DFT results

Calculations on a magnesium dopant on an iron site in Rb3FeO3 (C2/m) (sublattice concentration 1/6) with DD-r²SCANH yield a calculated widest gap near the Fermi level of 2.643 eV, a calculated gap between filled and empty levels of 2.643 eV, a net spin moment of the cell of 4 μB and a largest spin moment on one atom of 3.963 μB.
With HISS, we obtain for a selenium dopant on an oxygen site (site 2 of 3) in GeO2 (Ama2) (sublattice concentration 1/24) a calculated widest gap near the Fermi level of 4.720 eV and a calculated gap between filled and empty levels of 4.720 eV. Experiment gives undoped GeO2 (rutile, P42/mnm) a band gap of 4.68 eV (10 K, optical absorption).
Calculations on a zirconium dopant on a bismuth site (6-fold site) in BiO2 (C2/c) (sublattice concentration 1/12) with LDA yield a calculated widest gap near the Fermi level of 1.353 eV and a calculated gap between filled and empty levels of 0.000 eV. Experimentally, undoped BiO2 (C2/c) has an optical gap of 2.0 eV (at an unstated temperature).
With RS-DDH, we obtain for a neutral Zn interstitial in Rb2Zn3O4 (C2/c) (36-atom cell) a calculated widest gap near the Fermi level of 3.779 eV and a calculated gap between filled and empty levels of 3.779 eV.
Calculations on a neutral sulfur vacancy defect (next to 2 Pd and 1 S) in PtPdS4 (P2_1/c) (24 atoms per supercell) with LAK yield a calculated widest gap near the Fermi level of 0.340 eV and a calculated gap between filled and empty levels of 0.201 eV.
Calculations on a tellurium dopant on a chlorine site (next to 1 Ag) in tetragonal double perovskite Cs2AgAuCl6 (sublattice concentration 1/24) with r²SCAN0 (remark: doubtful) yield a calculated widest gap near the Fermi level of 1.758 eV and a calculated gap between filled and empty levels of 1.758 eV.
With DSH, we obtain for a neutral sodium antisite on the potassium site (site 1 of 2) in K2NaGaI4 (P2/m) (32 atoms per supercell) a calculated widest gap near the Fermi level of 4.737 eV and a calculated gap between filled and empty levels of 4.737 eV.
With HSE06, we obtain for a fluorine dopant on a carbon site (site 1 of 8) in 24R-SiC (R3m) (doped with 4.17% fluorine) (remark: doubtful: the moment doesn't fit the electron count, so bands are partly filled on this k-mesh) a calculated widest gap near the Fermi level of 0.732 eV, a calculated gap between filled and empty levels of 0.000 eV, a net spin moment of the cell of 0.556 μB and a largest spin moment on one atom of 0.062 μB. Measurements on undoped SiC (24-layer polytype, R3m) find a band gap of 2.73 eV (optical).
With LDA, we obtain for MgAl2O4 (Cmcm) a calculated widest gap near the Fermi level of 5.242 eV and a calculated gap between filled and empty levels of 5.242 eV.
With LDA, we obtain for a neutral N vacancy (next to 3 Si and 1 Sn) in SnGe2Si3N8 (R3m) (28-atom cell) a calculated widest gap near the Fermi level of 1.905 eV and a calculated gap between filled and empty levels of 0.000 eV.
With r²SCAN+rVV10, we obtain for a neutral nitrogen vacancy defect (site 2 of 6) in ScAl5N6 (P3m1) (48 atoms per supercell) a calculated widest gap near the Fermi level of 1.198 eV and a calculated gap between filled and empty levels of 0.323 eV.
With LDA, we obtain for wurtzite-derived BeSiN2 a calculated widest gap near the Fermi level of 4.992 eV and a calculated gap between filled and empty levels of 4.992 eV.
With WC, we obtain for SrGa4O7 (C2/c) a calculated widest gap near the Fermi level of 2.547 eV and a calculated gap between filled and empty levels of 2.547 eV.
Calculations on a gallium dopant on a tin site in Ta2SnO6 (C2/c) (sublattice concentration 1/4) with r²SCAN yield a calculated widest gap near the Fermi level of 1.206 eV and a calculated gap between filled and empty levels of 1.206 eV.
Calculations on NaSrRhF6 (P312) with LDA yield a calculated widest gap near the Fermi level of 1.948 eV and a calculated gap between filled and empty levels of 1.948 eV.
Calculations on La2PbTiO6 (R3) with r²SCAN0 yield a calculated widest gap near the Fermi level of 4.506 eV and a calculated gap between filled and empty levels of 4.506 eV.